Simulation summary

[revPBE+D3(BJ)] Al2PBi (R-3m), on the lattice of Al2PSb: lowest optical-branch frequency at the BZ center (negative for an imaginary mode) = 119.6 1/cm
[PW91] LaMn2Li3 (P6/mmm, #191), +2.4% axial strain along [1-100] at fixed cross-section: DOS within ~0.4 eV of EF = 0.780 states/eV per atom, maximum site-projected spin moment = 3.578 Bohr magnetons
[MACE-MPA-0 (machine-learned potential)] face-centered cubic scandium: cell volume per atom = 24.7 Å^3/atom [experiment: volume = 23.41 Å³/atom (diffraction)]
[HSE06@PBE] SnGe3Se3Te (Pm, #6), +1.5% axial strain along [010] at fixed cross-section: calculated Eg (direct) = 1.055 eV
[DFT-LDA] LaBiAl2O6 (I-42m, #121) (remark: doubtful: it includes the strain energy of another functional's geometry): ΔHf = -2.96 eV atom⁻¹
[r2SCAN+D3(BJ)-ATM] PtS2 (P-3m1), +1.6% biaxial strain in the (0001) plane (remark: doubtful: it relaxed to a cell whose proportions differ from the given one's by over 8%): cell volume per atom = 18.9 Å^3/atom [experiment: unstrained PtS2 (P-3m1): volume = 18.26 Å³/atom (diffraction)]
[PET-OMat-S (machine-learned potential)] AgCu2Sn (Pmm2, #25), uniaxial strain ε = -2.25% along [001]: energy relative to the unstrained structure = 0.965 meV/atom, applied uniaxial stress (σ > 0 for tension) = -0.874 GPa
[PBE+D3(BJ)] Al4S3Se3 (P2/m, #10) (remark: doubtful): hole effective mass (harmonic mean over directions) = 0.571 mₑ
[DFT (PBEsol)] Ta2GeSn (P-6m2, #187): crystallographic density Dx = 8.675 g/cm3, mean NN distance = 2.589 Å, length of lattice vector a = 4.436 Å, c = 12.43 Å, average nearest-neighbor distance at the 4-coordinate Ta site = 2.612 Å
[DFT (PBEsol)] Cu2SSe (P3m1, #156), -1% biaxial strain parallel to (0001): cell volume per atom = 17.6 Å^3/atom
[LAK] HgZnBr4, free-standing 2D crystal: EA = 4.57 eV
[PET-OMAD-S (machine-learned potential)] K2GaBO4 (F-43m, #216), pressure: 2.5 GPa: lowest optical-branch frequency at the BZ center (negative for an imaginary mode) = -218.4 1/cm
[DFT (PBE)] Zn3S2Se (P3m1), at 3 GPa: calculated E_gap = 1.77 eV
[SevenNet-l3i5 (machine-learned potential)] PbNdZnTaO6 (F-43m, #216): lowest optical-branch frequency at the BZ center (negative for an imaginary mode) = -240.7 1/cm
[DFT-LDA] Co2GeSi (P2_1, #4) (remark: doubtful: it includes the strain energy of another functional's geometry): ΔHf = -0.50 eV atom⁻¹
[DFT (PBEsol)] Hf3SnO8 (P-43m, #215): calculated Eg (direct) = 3.969 eV